| Crystal | Symmetry | Case | Functional | Result | experimental value |
|---|---|---|---|---|---|
| MnFe$_{3}$In$_{2}$ | Cmmm | - | r²SCAN | enthalpy of formation 0.17 eV per atom | - |
| D03 Fe$_{3}$Al | - | - | r²SCAN | largest local moment 2.64 Bohr magnetons; magnetisation μ$_{0M}$ 1.79 T; absolute DOS spin polarization at E$_{F}$ 70 %; E(lowest non-FM order) − E(FM) 120 meV per magnetic atom | ordered moment 1.46 μB (for Fe, Fe II site, average), saturation magnetisation 1.1 T (293 K) |
| diamond-cubic Ge | - | without spin polarization | r²SCAN | volume 22.8 A^3/atom | Ge (Fd-3m): volume 22.64 Å³/atom (298 K, diffraction) |
| KAg2AsO4 | I-42m | - | HISS | theoretical HISS band gap 2.65 eV; theoretical HISS minimum direct gap minus fundamental gap 0.99 eV | - |
| spinel ZnCo$_{2}$S$_{4}$ | - | - | r²SCAN | volume 15.7 A^3/atom | - |
| ZnMnSi$_{2}$O$_{6}$ | C2/c | neutral O vacancy (VO) | r2SCAN+U | vacancy-induced Δμ$_{tot}$ 0.00 Bohr magnetons | - |
| BiInO$_{2}$ | Pnma | - | r2SCAN+rVV10 | volume 16.6 A^3/atom | - |
| ordered Ga$_{2}$Ge$_{0.875}$Si$_{0.125}$S | I$\bar{4}$ | - | r2SCANh | theoretical E$_{gap}$ with SO coupling 1.77 eV; calculated density 4.53 g/cc; decomposition energy ΔE$_{d}$ (compound minus competing phases) 14 meV atom⁻¹ | - |
| Au$_{2}$GaTe$_{3}$ | Cc | - | r²SCAN | incompressibility 56 GPa | - |
| BiSiSe$_{3}$ | P$\bar{3}$1m | - | r2SCAN+D3 | E$_{exf}$ per unit area 17.2 meV/Å² | - |
| SrZr(PO$_{4}$)$_{2}$ | P$\bar{1}$ | - | r2SCAN+rVV10 | volume 12.8 A^3/atom | - |
| wurtz-stannite Ag$_{2}$CdGeS$_{4}$ | - | - | a learned potential, on slabs that it relaxed and DFT didn't | Wulff-averaged surface energy from slabs optimized by a machine learning interatomic potential without DFT relaxation 0.44 J/m^2; percentage area of the dominant form in the equilibrium habit, from slabs optimised with a machine-learned interatomic potential and not DFT 34 %; flatness of the Wulff construction from slabs optimized with a machine-learned interatomic potential and not with DFT 1.461; elongation of the Wulff polyhedron based on surface slabs relaxed by a machine-learned force field instead of DFT 1.46; sphericity of the equilibrium crystal shape from slabs relaxed with a machine-learning potential rather than DFT 0.86 | - |